Computed values

r²SCAN gives tetragonal CaGeO3 [I4/mcm] a volume per atom of 10 Å³/atom. When CaGeO3 (Pnma) is measured, the volume is 10.32 Å³/atom (diffraction).
r²SCAN predicts that SrRh3Zn2 [P6/mmm] has a volume per atom of 17 Å³/atom.
r2SCAN+D3 gives MgSO4·5H2O [P-1] a volume per atom of 8 Å³/atom.
r²SCAN predicts that monoclinic lithium ruthenium fluoride LiRuF4 [P21/c] has a volume per atom of 11 Å³/atom.
r²SCAN gives tetragonal cerium chromium fluoride CeCrF6 [I4/m] a volume per atom of 18 Å³/atom.
r2SCAN+rVV10 predicts that orthorhombic CaCl2 [Pnnm] has a volume per atom of 27 Å³/atom. When it is measured, the volume is 28.09 Å³/atom (diffraction).
r2SCAN+rVV10 predicts that orthorhombic cesium gold bromide Cs3Au2Br [Cmcm] has a volume per atom of 41 Å³/atom.
r2SCAN+U gives tetragonal potassium vanadium fluoride K3V4F13 [I4/mmm] a volume per atom of 13 Å³/atom.
r2SCAN+rVV10 gives tetragonal KGe2Cl5 [I4/mcm] a volume per atom of 25 Å³/atom.
r2SCAN+rVV10 gives triclinic sodium silver iodide Na2AgI4 [P-1] a volume per atom of 33 Å³/atom.
r2SCAN+U gives Li4VCl6F [F-43m] a volume per atom of 22 Å³/atom.
r²SCAN gives orthorhombic Pd3Bi intermetallic [Pmmn] a volume per atom of 17 Å³/atom.
HSEsol predicts that cubic CsTlGe2Br6 [Fm-3m] has a volume per atom of 32 Å³/atom.
PBE gives CsRbTe [P4/nmm] a volume per atom of 52 Å³/atom.
r2SCAN+rVV10 predicts that monoclinic copper indium tin selenide Cu3InSnSe5 [Cm] has a volume per atom of 24 Å³/atom.
r²SCAN predicts that tetragonal ordered K1.5Na0.5O [P-4m2] has a volume per atom of 20 Å³/atom.
r²SCAN predicts that Ba2CoH5 [I4mm] has a volume per atom of 15 Å³/atom.
r2SCAN+rVV10 gives tetragonal cesium silver chloride Cs3AgCl4 [P-4m2] a volume per atom of 32 Å³/atom.
HSE06 gives monoclinic strontium cadmium uranium oxide Sr2CdUO6 [P21/c] a volume per atom of 15 Å³/atom.
r²SCAN gives Fe2Co4GaSi [R-3m] a volume per atom of 11 Å³/atom.
r²SCAN gives trigonal lanthanum boride LaB9 [P-3m1] a volume per atom of 11 Å³/atom.
r²SCAN predicts that CdMnO3 [Pnma] has a volume per atom of 10 Å³/atom.
r²SCAN gives orthorhombic Na2Pd4GeSb [Pmn21] a volume per atom of 19 Å³/atom.
r²SCAN predicts that cubic vanadium oxide VO [Pm-3m] has a volume per atom of 10 Å³/atom. Measurements on VO (Fm-3m) find a volume of 8.74 Å³/atom (diffraction).